Q: What does GGA-PBEsol give for Li6NBr3 (space group No. 164)?
A: The enthalpy of formation is -1.18 eV/atom.

Task: estimate the MACE-MPA-0 (machine-learned potential) result for intermetallic V4Pt (space group No. 12).
Answer: lowest zone-center optical phonon frequency (negative if imaginary) 86.94 cm⁻¹

Q: What does rev-vdW-DF2 give for the rubidium potassium sodium bromide RbK2NaBr4 (space group No. 10)?
A: The V/N is 35.4 Å³ per atom.

Q: What does HSE give for InAgSSe (space group No. 166)?
A: The enthalpy of formation is -0.40 eV/atom.

Q: What does AM05 give for Sc2O2S (space group P-3m1) (on the lattice of Sc2O2Se)?
A: The calculated energy band gap is 1.73 eV.

Task: estimate the PET-OMAD-S (machine-learned potential) result for A15 Cr3Pt (space group Pm-3n).
Answer: longitudinal sound speed in the polycrystalline material 5.514 km s⁻¹, shear sound speed (polycrystalline) 2.514 km s⁻¹ and Debye temperature ΘD from the average sound velocity 365.6 K

Q: What does GGA-PBEsol give for Be2Zn3S2Te3 (space group No. 160)?
A: The bulk modulus B is 62 GPa.

Task: estimate the r²SCAN result for Li4CuNCl2 (space group No. 71).
Answer: lowest zone-center optical phonon frequency (negative if imaginary) 103.9 cm⁻¹

Q: What does r2SCAN+D3(BJ)-ATM give for Cs2TiBr4Cl2 (space group No. 139)?
A: The ⟨ε∞⟩ is 3.488 and the directionally averaged long-wavelength refractive index is 1.868.

Task: estimate the PET-OMat-S (machine-learned potential) result for the calcium lanthanum telluride CaLa2Te3 (space group No. 164) (+1.8% shear strain between [0001] and [1-100]).
Answer: strain energy 1.328 meV per atom and shear stress τ 0.698 GPa

Q: What does GGA-PBEsol give for Cd3Hg2SeTe4 (space group No. 160)?
A: The single-crystal elastic constant C44 is 12.27 GPa, the polycrystalline Poisson's ratio ν (Hill average) is 0.353, the longitudinal sound speed in the polycrystalline material is 3.041 km s⁻¹, the shear sound speed (polycrystalline) is 1.448 km s⁻¹ and the Debye temperature ΘD from the average sound velocity is 151.0 K.

Q: What does r²SCAN give for MgHg3STe3 (space group No. 38) (remark: without LO-TO splitting)?
A: The maximum zone-center phonon frequency (no LO-TO splitting) is 269 cm⁻¹.

Task: estimate the r²SCAN result for CaYB2O6 (space group R-3) (on the lattice of BaYB2O6) (remark: doubtful: the average over energy may be far from the value at the Fermi level itself, and can even change the other way).
Answer: DOS within ~0.2 eV of EF 0.810 states/eV per atom

Q: What does PET-OMAD-S (machine-learned potential) give for Ga2AlP2As (space group Imm2) (+3% biaxial strain in the (010) plane)?
A: The strain energy is 17.78 meV per atom and the half-trace of the in-plane stress tensor (compression negative) is 4.380 GPa.

Task: estimate the PET-MAD-S 1.6 (machine-learned potential) result for the zinc silicide Zn2Si (space group No. 225) (+2% biaxial strain in the (001) plane) (remark: without LO-TO splitting).
Answer: maximum zone-center phonon frequency (no LO-TO splitting) 212 cm⁻¹

Q: What does r²SCAN give for intermetallic Sc3Rh2Zn (space group No. 123)?
A: The single-crystal elastic constant C33 is 159.5 GPa, the single-crystal elastic constant C44 is 58.18 GPa, the polycrystalline Poisson's ratio ν (Hill average) is 0.300, the longitudinal sound speed in the polycrystalline material is 5.366 km s⁻¹, the shear sound speed (polycrystalline) is 2.869 km s⁻¹ and the Debye temperature ΘD from the average sound velocity is 369.6 K.

Task: estimate the r²SCAN result for SrZrP2O8 (space group No. 164).
Answer: directional harmonic mean hole mass ⟨1/mh*⟩⁻¹ 2.250 m_0

Q: What does r2SCAN+SOC give for intermetallic Ta4Mo3 (space group No. 191)?
A: The V/N is 17.4 Å³ per atom.

Q: What does HSE give for In2Al4N3P3 (space group No. 156) (remark: doubtful: it includes the strain energy of another functional's geometry)?
A: The enthalpy of formation is -0.47 eV/atom.

Q: What does MACE-MPA-0 (machine-learned potential) give for CaSc2O4 (calcium scandate) (space group No. 11)?
A: The V/N is 13.4 Å³ per atom.
Experimentally, CaSc2O4 (Pnma) has a volume of 11.80 Å³/atom (diffraction).

Task: estimate the LDA result for tetragonal SrCuO2 (-1.6% biaxial strain in the (001) plane).
Answer: DOS within ~0.2 eV of EF 0.162 states/eV per atom, Fermi velocity averaged over the Fermi surface 7.180 10⁵ m/s, strain energy 8.522 meV per atom and half-trace of the in-plane stress tensor (compression negative) -7.047 GPa

Task: estimate the r²SCAN result for the vanadium ruthenium phosphide VRuP (space group No. 216).
Answer: CBM effective mass 0.45 m_0

Task: estimate the r2SCAN+D3(BJ) result for Hf2TiSe3Te3 (space group No. 156) (at 0.5 GPa).
Answer: ΔV/V -1.695 %

Task: estimate the HSE result for intermetallic Au2Cu3 (space group No. 139) (remark: doubtful: the cell is unstable against strain in DFT).
Answer: bulk modulus B 134 GPa

Q: What does HSE give for the copper gold telluride CuAuTe2 (space group No. 156)?
A: The DOS within ~0.2 eV of EF is 0.547 states/eV per atom and the Fermi velocity averaged over the Fermi surface is 6.440 10⁵ m/s.

Q: What does SevenNet-0 (machine-learned potential) give for C49 titanium disilicide (space group No. 63) (+2% biaxial strain in the (100) plane, other dimensions held)?
A: The strain energy is 9.362 meV per atom and the half-trace of the in-plane stress tensor (compression negative) is 4.944 GPa.

Q: What does MACE-MPA-0 (machine-learned potential) give for PtGeSi (space group No. 216)?
A: The lowest zone-center optical phonon frequency (negative if imaginary) is 70.99 cm⁻¹.

Q: What does PET-MAD-S 1.6 (machine-learned potential) give for CdZnS2 (space group Pmn21)?
A: The V/N is 22.3 Å³ per atom.

Task: estimate the RS-DDH result for BeZn4Se3Te2 (space group Imm2) (-0.5% uniaxial strain along [010]).
Answer: calculated min. direct gap 2.280 eV

Task: estimate the PET-OMat-S (machine-learned potential) result for Ba3CaSe4 (space group P4/mmm) (-4.5% uniaxial strain along [110], other dimensions held).
Answer: strain energy 22.49 meV per atom and σ_uniaxial (tensile > 0) -5.057 GPa

Task: estimate the r²SCAN result for MgMn3STe3 (space group No. 38) (remark: not the ground state).
Answer: lowest zone-center optical phonon frequency (negative if imaginary) 36.85 cm⁻¹

Task: estimate the GGA-PBEsol result for Nb6PtGa (space group Pm-3) (on the lattice of Mo6PtGa).
Answer: DOS within ~0.2 eV of EF 1.373 states/eV per atom